First-principles data

At the PBEsol level, the (010) surface of CuHgO2 (C2/m, No. 12) (6.0 Å film) shows a magnetic moment per atom of 0.00 μ_B/atom.
At the r2SCAN level, a neutral native In interstitial (In_{i}) in In2GaAlAs4 (I-42m, No. 121) (40-atom cell) shows a maximum host-atom displacement Δr_max of 2.434 Å.
According to EAM (force field), the (110) surface of Ti4AgAl5 (P4/mmm) (8.0 Å film) has a surface energy of 1.09 J m-2.
According to r2SCAN, Sn6Ge5Si (P3m1, No. 156) has a density of electronic states g(E) within roughly 0.4 eV on either side of the Fermi level of 0.139 states/eV per atom.
According to r2SCAN, a 2D sheet of Hf3S5Te (P31m, No. 157) (2 layers) (remark: doubtful) has an electron affinity of 4.95 eV.
According to v2-sregTM, the (10-10) surface of Ta2Ni3Al (P63/mmc, No. 194) (12.6 Å film) has an electron work function of 4.44 eV.
According to revTPSS, HfZr6In (P-6m2, No. 187) (remark: doubtful: it includes the strain energy of another functional's geometry) has an enthalpy of formation of -0.11 eV/atom.
According to PET-OMat-S (machine-learned potential), a neutral vacant As site (Va_{As}) (site 2 of 3) in In5AlAs3Sb3 (P3m1, No. 156) (36-atom cell, from the pure elements) has a formation enthalpy of 2.02 eV.
At the HSE06 level, a neutral vacant Cl site (Va_{Cl}) (site 2 of 2) in Na2AgPbCl6 (R3, No. 146) (30-atom cell, from the pure elements) (remark: doubtful: it includes the strain energy of another functional's geometry) shows a formation enthalpy of 0.18 eV.
At the HSE06 level, neutral O in an interstitial position (O_{i}) in Ga5AlN6 (Pmm2, No. 25) (48-atom cell, from the pure elements) shows a formation enthalpy of 1.91 eV.
According to HSE06, PbS (P63/mmc) has a theoretical band gap of 0.33 eV. When PbS (NaCl type, Fm-3m) is measured, the band gap is 0.42 eV.
At the r2SCAN+SOC level, a neutral vacant Pt site (Va_{Pt}) (next to 4 In, 6 Pd and 2 Pt) in PtPdIn (C2/m, No. 12) (36-atom cell) shows a density of electronic states g(E) within roughly 0.4 eV on either side of the Fermi level of 0.345 states/eV per atom.
According to PBEsol+D3(BJ), the (101) surface of K2SCl4Br2 (I4/m, No. 87) (11.3 Å film) (remark: doubtful: it includes the strain energy of another functional's geometry) has a surface energy of 0.26 J m-2.
At the r2SCAN level, TaCrN (P31m, No. 157) shows a cell parameter a of 5.066 Å, a unit-cell parameter c of 4.637 Å, a mass density of 11.94 g/cm^3, a nearest-neighbor distance averaged over all atoms of 2.000 Å and a minimum distance between any two atoms of 1.906 Å.
At the MACE-MPA-0+D3(BJ) (machine-learned potential) level, NaAlP2Se6 (C2, No. 5) shows an enthalpy of formation of -0.53 eV/atom.
At the HSE06 level, the (001) surface of NiCu8 (I4/mmm) (7.1 Å film) shows a theoretical band gap of 0.00 eV.
At the HSE06 level, MnAl3 (Fmmm, No. 69) (remark: doubtful) shows a Hill shear modulus of 53.80 GPa, an isotropic Young's modulus in the Voigt–Reuss–Hill (VRH) scheme of 129.9 GPa, a ν_VRH of 0.207, a longitudinal sound velocity v_l (polycrystalline) of 6.394 km/s, a shear sound speed (polycrystalline) of 3.887 km/s and an elastic-constant Debye temperature T_D of 509.1 K.
At the optB88-vdW level, D03 WTa3 shows a density of electronic states g(E) within roughly 0.4 eV on either side of the Fermi level of 1.086 states/eV per atom.
At the PBEsol+DMFT level, FePt3Ni3 (Cm, No. 8) shows a theoretical band gap of 0.00 eV.
According to r2SCAN, Ge substituting for Ga (next to 4 P) in In5Ga2P5As2 (Cm) (1 in 6) has a cell parameter a of 7.179 Å, a b of 4.145 Å, a unit-cell parameter c of 23.71 Å, a mean distance between the dopant and its 4 nearest neighbours of 2.497 Å and a relative change in volume per atom of 0.666 %.
At the HSE06 level, La2MnNiO6 (P21/c) shows a theoretical band gap of 2.92 eV. In experiments on La2MnNiO6 (P21/c), the band gap is 1.4 eV.
At the HISS level, the (100) surface of CaMnIrGe2 (I-4m2, No. 119) (6.0 Å film) shows a magnetic moment per atom of 0.81 μ_B/atom.
At the PBEsol level, the (110) surface of BaInP (P4/nmm, No. 129) (9.6 Å film) shows a density of electronic states g(E) within roughly 0.2 eV on either side of the Fermi level of 0.283 states/eV per atom.
According to r2SCAN, a neutral native O interstitial (O_{i}) in Ca6NbO8 (Fm-3m, No. 225) (30-atom cell, from the pure elements) has a formation enthalpy of -2.97 eV.